Simulation summary

## tungsten molybdenum nitride (WMoN₂) in No. 146, ε_biax = +2.4% in the (11-20) plane
PBEsol results
remark: doubtful
ΔE vs. the undeformed cell: 26.73 meV/atom

## Pt-In-Bi compound Pt₆InBi in No. 123, +1.5% axial strain in the [001] direction
r²SCAN results
DOS within ~0.2 eV of EF: 0.380 states/eV per atom

## Se1 Sn3 Te2 in No. 164, ε_biax = +1.2% in the (0001) plane
PET-OMAD-S (machine-learned potential) results
ΔE vs. the undeformed cell: 1.183 meV/atom
average in-plane normal stress (+ tensile, − compressive): 0.541 GPa

## S1 Se3 Si1 Sn1, nanosheet
HSE06 results
remark: doubtful
ionisation energy: 6.10 eV

## V-Zn compound V₃Zn in No. 25
PBEsol results
ΔHf: 0.11 eV atom⁻¹

## Nb-W-Zn compound Nb₃W₃Zn₄ in No. 38, ε_biax = -1.2% in the (010) plane
PET-OMat-S (machine-learned potential) results
volume per atom: 15.7 Å³/atom

## 6H-SiC in P63mc
PBE results
mass per unit volume: 3.172 g/cc
average nearest-neighbor distance: 1.895 Å
a: 3.095 Å
lattice parameter c: 15.19 Å
shortest interatomic distance involving Si: 1.894 Å
experiment: density 3210 kg/m³ (6H, 300 K), a = 3.082, c = 15.118 Å (6H, 298 K)

## copper gallium oxide in No. 160, ε_biax = -3% in the (0001) plane
PBEsol results
volume per atom: 11.6 Å³/atom
experiment: unstrained CuGaO2 (R-3m): volume 11.32 Å³/atom (diffraction)

## tantalum(IV) sulfide, nanosheet
PBE results
DOS within ~0.2 eV of EF: 0.510 states/eV per atom

## lithium indium sulfide in No. 156
PBEsol results
frequency of the lowest Γ-point optical mode (negative values denote imaginary frequencies): 54.87 1/cm

## diamond (carbon)
r2SCAN+rVV10 results
relative total energy (P63/mmc phase taken as zero): 67.46 meV/atom

## Cl1 Cs2 F1 in No. 166, ε_biax = -1.2% in the (0001) plane
SevenNet-0 (machine-learned potential) results
ΔE vs. the undeformed cell: 0.905 meV/atom
average in-plane normal stress (+ tensile, − compressive): -0.333 GPa

## barium lead zirconium oxide (BaPbZr₂O₆) in No. 123
MACE-MPA-0 (machine-learned potential) results
remark: without LO-TO splitting
highest-frequency Γ mode without LO–TO splitting: 725 1/cm

## B1 Ga1 N1 Sb1 in No. 187
PBE+D3(BJ) results
ΔHf: 0.68 eV atom⁻¹

## hafnium vanadium niobium nitride (HfV₂Nb₂N₅) in No. 160
r²SCAN results
DOS within ~0.2 eV of EF: 0.590 states/eV per atom

## Ca1 K2 O4 Si1 in No. 121
SevenNet-0 (machine-learned potential) results
frequency of the lowest Γ-point optical mode (negative values denote imaginary frequencies): -36.03 1/cm